trigonal antimony(III) iodide
functional: HSE06@PBE
theoretical band-gap energy: 2.57 eV
experiment: band gap 2.3 eV

ordered In₀.₄Ga₀.₄Al₀.₂Sb in R3m, +0.75% biaxial strain parallel to (0001)
functional: PBE
theoretical band-gap energy: 0.00 eV

Mo1 Ru1 in P6̄m2, +2.4% biaxial strain parallel to (0001)
functional: PBE
theoretical band-gap energy: 0.00 eV
experiment: unstrained Mo0.5Ru0.5 (alloy): band gap 0 eV (a metal, no gap)

Mo1 Se1 Te1 in P6₃mc, +0.8% biaxial strain parallel to (0001)
functional: PBE+D3(BJ)
theoretical band-gap energy: 0.52 eV

Li2 O6 P1 Ta1 in P4/m, pressure: 8 GPa
functional: PBEsol
theoretical band-gap energy: 1.96 eV

gamma-titanium monohydride in P4₂/mmc, +1.2% biaxial strain parallel to (001)
functional: TPSS
theoretical band-gap energy: 0.00 eV

Ge1 Hf1 O8 Pb1 Si1 in P1̄
functional: TPSS
theoretical band-gap energy: 1.39 eV

wurtzite zinc monoselenide in P6₃mc, +3% biaxial strain parallel to (0001), zero out-of-plane strain
functional: PBEsol
theoretical band-gap energy: 1.04 eV
experiment: unstrained ZnSe (wurtzite, P63mc): band gap 2.8 eV

Zn4Se2TeS in Amm2
functional: HSE06
theoretical band-gap energy: 1.64 eV

B1 Sc3 Sn1 in Pm3̄m, under uniaxial strain of -1% in the [111] direction
functional: HSE06
theoretical band-gap energy: 0.00 eV

tin(IV) oxide (SnO₂) in P3₂21
functional: HSE03
theoretical band-gap energy: 3.09 eV
experiment: SnO2 (P42/mnm): band gap 3.6 eV (n-type)

ordered Mg₀.₂Zn₀.₈O in I4̄m2, +3% biaxial strain parallel to (110)
functional: WC
theoretical band-gap energy: 1.01 eV
experiment: Mg0.2Zn0.8O (alloy, wurtzite, P63mc): optical gap 3.75 eV (film, 300 K, nominal composition, Mg fraction 0.1725 by EDX, Tauc plot of absorption)

ordered NbAs₀.₅P₀.₅ in Cm, under uniaxial strain of -4.5% in the [100] direction
functional: TPSS
theoretical band-gap energy: 0.00 eV

CuGaO2 in P3m1
functional: r²SCAN
theoretical band-gap energy: 0.00 eV
experiment: CuGaO2 (phase not stated): optical gap 3.6 eV (direct absorption edge, at F and L points)

GaAlO3 in R3c
functional: PBEsol
theoretical band-gap energy: 3.88 eV
experiment: GaAlO3 (alloy, R-3c): band gap 6.45 eV (film, XPS energy-loss onset)

NbRu3O8 in R-3, -3.6% uniaxial strain along [1-100], other dimensions held
functional: PBEsol
theoretical band-gap energy: 0.00 eV